How well do first-principles methods describe Na2UBr6 (P-3m1)?

### Volume
| source | value | notes |
|---|---|---|
| r2SCAN+U | 33.1 Å³/atom | calculated |
| expt. | 33.07 Å³/atom | diffraction |